First-principles data

Crystal & Space group & Case & lab value & Method & Volume [Å³ per atom] \\
\hline
S3 Se4 Zn7 & Imm2, #44 & - & - & MACE-MPA-0+D3(BJ) (machine-learned potential) & 21.3 \\
vacancy-ordered double perovskite Rb$_{2}$SeBr$_{6}$ & Fm$\bar{3}$m, #225 & - & - & DFT (PBEsol) & 31.9 \\
Au2 Ce1 Si2 & I4/mmm, #139 & - & volume = 19.16 Å³/atom (diffraction) & DFT (r2SCAN) & 19.1 \\
Mo1 Pd4 & R$\bar{3}$m, #166 & - & - & MACE-MPA-0 (machine-learned potential) & 15.4 \\
Cd1 In5 Pd2 & Amm2, #38 & - & - & DFT (r2SCAN) & 21.5 \\
U3Si & I4/mcm & +2.4% biaxial strain in the (100) plane & unstrained U3Si (I4/mcm): volume = 19.77 Å³/atom (diffraction) & DFT (r2SCAN) & 19.6 \\
In1 Li1 Ni1 Zr1 & P$\bar{4}$3m, #215 & - & - & MACE-MPA-0 (machine-learned potential) & 16.7 \\
Cu1 Pt1 Zr4 & I422, #97 & (100) biaxial strain, ε = +2% & - & DFT (PBEsol) & 19.3 \\
Pb3 Pd1 Sr1 & I4mm, #107 & - & - & PET-OMat-S (machine-learned potential) & 30.3 \\
C5H9NO3S & P1 & - & volume = 9.70 Å³/atom (298 K, diffraction) & PBEsol+D3(BJ) & 8.5 \\
tetragonal SrCuO$_{2}$ & - & (100) biaxial strain, ε = -3.6% & - & vdW-DF & 13.6 \\
α-TeVO$_{4}$ & - & (100) biaxial strain, ε = +0.5% & unstrained TeVO4 (P21/c): volume = 13.41 Å³/atom (diffraction) & DFT (r2SCAN) & 12.8 \\
Ag2 Ba1 & P6/mmm, #191 & - & Ag2 Ba1 (Imma): volume = 28.16 Å³/atom (diffraction) & DFT (PBEsol) & 28.2 \\
powellite (calcium molybdate) & - & - & volume = 12.99 Å³/atom (298 K, diffraction) & rVV10 & 13.2 \\
Hg1 S1 Sn1 & Cmcm, #63 & P = 1.5 GPa & - & rev-vdW-DF2 & 25.2 \\
Mn2 Nb1 Te6 & C2/m, #12 & (010) biaxial strain, ε = -1.6% & - & rVV10 & 25.9 \\